Simulation summary

Task: estimate the PBEsol0+SOC result for trigonal BaCdO2 (P3121).
Answer: volume 18.9 Å³/atom
Experimentally, BaCdO2 (Pnma) has a volume of 16.86 Å³/atom (diffraction).

Task: estimate the HSE result for Ru2GeSn (P4/mmm) (remark: without LO-TO splitting).
Answer: top optical phonon 262 cm-1